Calculated properties

With r²SCAN, we obtain for Ga3Ge2 (R-3m) a density of states within about 0.2 eV of the Fermi energy of 0.360 states/eV per atom.

With PET-OMat-S (machine-learned potential), we obtain for V2NbSi6 (C222) a min. optical phonon freq. at Γ (imag. as negative) of 154.7 cm^-1.

With r²SCAN, we obtain for YSb2 (P4/nmm) a V/N of 28 Å³/atom.

With PBEsol, we obtain for Ga2Ru (Fddd) (+1% biaxial strain in the (001) plane, other dimensions held) a calculated energy gap of 0.2 eV. Experimentally, unstrained Ga2Ru (Fddd) has a band gap of 0.36 eV (polycrystal, 95% dense, Arrhenius fit of resistivity above 500 K).